Compound	Symmetry	Case	Functional	Remark	Result	lab value
Sn2GeO6	P321, trigonal	-	HSE06	-	calculated band gap 3.37 eV	-
thallium manganese fluoride	Pm-3m, cubic	-	r2SCAN+U	-	volume 15.3 Å³ per atom	-
lanthanum samarium iridium oxide (La16SmIr15O48)	P-1, triclinic	(1 0 1) facet	r²SCAN	may be polar	surface energy 1.42 J/m²	-
Sr2ScInO4F2	P21/c, monoclinic	-	DD-r2SCANH with spin-orbit coupling	-	excess of the least direct gap over the band gap by DD-r2SCANH 0.10 eV	-
Mg23Sb2Se15S8	P1	(1-10) surface	r²SCAN	-	surface energy 0.49 J/m²	-
yttrium gallium zirconium sulfide (Y4GaZrS4)	I4/m, tetragonal	(1 0 0) facet	PBEsol	-	surface energy 0.98 J/m²	-
(0 2 1) Li4Zn2InSbS8 surface	C2, monoclinic	-	r2SCAN+rVV10	from the mean of two faces 1.7 eV apart; about 0.6 eV less on a face of like energy	semilocal ionisation energy 6.40 eV; semilocal electron affinity 4.81 eV	-
nickel gallium germanide (Ni2Ga2Ge)	P-3m1, trigonal	(0001) facet	RPBE	-	adsorption energy of CO by RPBE -0.65 eV	-
mercury beryllium telluride (HgBe2Te3)	Pmn21, orthorhombic	(0 1 0) facet	r2SCAN+rVV10	-	surface energy 0.30 J/m²	-
Be8BCl3F16	Pmm2, orthorhombic	-	r²SCAN	-	energy of formation -3.14 eV per atom	-
Ra4Pt2Se	R-3m	(0001) surface	r2SCAN+rVV10	-	surface energy 0.32 J/m²	-
RbScO2	R-3m	-	r²SCAN	-	volume 14.7 Å³ per atom	RbScO2 (P63/mmc): volume = 14.63 Å³/atom (diffraction)
KPtAsS2	P21, monoclinic	-	rev-vdW-DF2	-	net moment 0.00 μB per atom	-
silver bismuth tantalum oxide (AgBi5Ta4O18)	Cm, monoclinic	-	HSE06	-	net moment 0.00 μB per atom	-
cesium rubidium lutetium hydride (Cs2RbLuH6)	Fm-3m, cubic	gap: HSE06, wavelength: 589, thickness: 500	r2SCAN with independent particles and HSE06's gap, at long wavelengths	-	long-wave refractive index by independent particles 1.71; long-wave birefringence by independent particles 0.000	-
magnesium aluminum oxide (Mg3Al14O24)	P-3m1, trigonal	-	r²SCAN	-	net moment 0.00 μB per atom	-